Computed values

Compound & Symmetry & Case & Functional & Remark & Volume [Å³/atom] & measured \\
\hline
Nb$_{10}$SnPb & C2/m, No. 12 & -2.25% uniaxial strain along [100] & HSEsol & - & 18.0 & - \\
BAlAs$_2$ & Pmm2, No. 25 & -3% biaxial strain in the (001) plane & HSE06 & - & 17.2 & - \\
delafossite ScCuO2 & R-3m & +1.5% biaxial strain in the (11-20) plane & PBEsol & - & 12.8 & unstrained ScCuO2 (R-3m): volume 12.75 Å³/atom (diffraction) \\
Ga2GeSe & I-42d & at 2 GPa & HSE06 & - & 23.3 & - \\
Pb$_3$SSe$_2$ & C2/m, No. 12 & - & PET-OMAD-S (machine-learned potential) & - & 27.5 & - \\
KIBr2 & P63/mmc & - & LDA & - & 43.7 & - \\
CaV$_2$O$_6$ (calcium metavanadate) & C2/m, No. 12 & -3% biaxial strain in the (001) plane & PET-MAD-S 1.6 (machine-learned potential) & - & 14.0 & - \\
SrSWO6 & P3 & - & optB88-vdW & - & 14.4 & - \\
ZrSnSe$_4$ & C2/m, No. 12 & - & rVV10 & - & 26.8 & - \\
In$_4$P$_2$AsSb & I$\bar{4}$, No. 82 & - & PET-OMAD-S (machine-learned potential) & - & 28.1 & - \\
TiS$_2$ (titanium disulphide) & P4$_2$/mnm, No. 136 & at 2 GPa & HSE06 & - & 19.0 & TiS2 (C2/m) at ambient pressure: volume 39.12 Å³/atom (diffraction) \\
Ba2CuAu & R3m & - & TM & doubtful: the cell isn't fully relaxed & 36.4 & - \\